Task: estimate the r2SCAN+rVV10 result for Sr3SbBO3 in P63/mmc.
Answer: bulk modulus B_0 59 GPa

When InTaO4 (P2/c) is measured, the bulk modulus is 179 GPa (powder, X-ray diffraction under pressure).
Task: estimate the DFT (r2SCAN) result for InTaO4 in Cmmm.
Answer: bulk modulus B_0 199 GPa